monoclinic Pb3Ti2SnO9 in Pm | LDA+U (remark: doubtful) | hole eff. mass (directional harmonic avg.) 0.593 mₑ
trigonal Mg4As2O9 in P-3, P-3 configuration, 67% heteroatomic pairs | PBE | calculated E_gap 1.50 eV
rhombohedral La4Y2O9 in R3 | B3LYP+D3(BJ)-ATM | calculated direct gap E_g,dir 6.023 eV
rock-salt SnSe in Fm-3m | r2SCAN | volume 27.3 A^3/atom [experiment: volume 27.27 Å³/atom (diffraction)]